Simulation summary

According to PBE, ilmenite sodium antimonate (remark: without LO-TO splitting) has a top optical phonon of 621 cm-1.
In the lab, unstrained ZrSe3 (P21/m) shows a volume of 23.89 Å³/atom (diffraction). At the rev-vdW-DF2 level, zirconium triselenide in No. 11 (+0.75% uniaxial strain along [100]) shows a volume of 24.0 Å³/atom.
At the PBE level, Pt7NiGe2Si6 in Pm (-0.8% uniaxial strain along [100]) shows a density of states within about 0.4 eV of the Fermi level of 0.258 states/eV per atom.
At the PBE level, Al2BiLaO6 in No. 164 (remark: doubtful: the cell is unstable against strain in DFT) shows an elastic constant C11 of 131.5 GPa, an elastic constant C12 of 157.1 GPa, an elastic constant C13 of 135.0 GPa, an elastic constant C33 of 238.3 GPa and an elastic constant C44 of 103.0 GPa.
According to PBEsol, yttrium niobate in No. 115 (at 5 GPa) has a hole mass (harmonic mean over directions) of 1.319 m_e.
According to HSE06@PBE, In2LaO6Y in No. 156 (at 6 GPa) has a calculated smallest direct gap of 3.145 eV.
At the PET-OMat-S (machine-learned potential) level, AgHgPd2 in No. 12 shows a bulk modulus of 116 GPa.
According to rev-vdW-DF2, Ge2SbScTe5 in No. 156 (+1.6% uniaxial strain along [1-100], other dimensions held) has a calculated band gap of 0.37 eV.
At the LDA level, magnesium tantalate in No. 113 shows a hole mass (harmonic mean over directions) of 1.998 m_e.
At the PBE level, AlAsIn2P2 in No. 156 (at 1 GPa) (remark: doubtful) shows a mean electronic relative permittivity of 10.85 and a long-wavelength refractive index (mean over directions) of 3.293.
According to PBEsol, L12 Al3Lu has a volume of 18.1 Å³/atom.
At the PBEsol level, Hg2SSe in P3m1 shows a volume of 27.3 Å³/atom.
At the PBE level, Mg3SSeTe in P3m1 shows an energy of formation of -1.14 eV/atom.
According to PBE+D3(BJ), InTaCl8 in P2 has a lattice constant a of 5.900 Å, a lattice constant b of 7.786 Å, a lattice constant c of 6.071 Å, a density of 3.491 g/cm³, a mean distance to the nearest neighbour of 2.345 Å and a β of the conventional cell of 98.80 °.
According to LDA, S2Te2WZr in No. 187 (+1% biaxial strain in the (0001) plane) has a density of states within about 0.2 eV of the Fermi level of 0.403 states/eV per atom.
According to PET-MAD-S 1.6 (machine-learned potential), sodium yttrium bromide in No. 225 (at 4 GPa) has a volume of 29.9 Å³/atom.